Formula & Space group & Case & observed & Theory & Remark & Result \\
\hline
GeSbScSe4 & - & nanosheet & - & rev-vdW-DF2 & - & nearest-neighbor distance averaged over all atoms 2.698 Å; vertical distance between the top and bottom atoms 10.26 Å; cell parameter a 3.926 Å; Sc-site bond length averaged over the 6 nearest neighbours 2.735 Å \\
Bi8Te9 & #166 & +2.25% [11-20] uniaxial strain & unstrained Bi8Te9 (R-3m): volume 34.02 Å³/atom (diffraction) & PBE+D3(BJ) & - & atomic volume 34.0 Å3/atom \\
iridarsenite (As2Ir) & - & - & - & PBE & - & theoretical direct band gap 0.948 eV \\
AsBiF12Li2 & #2 & - & - & vdW-DF & doubtful & effective mass of electrons 2.09 m₀ \\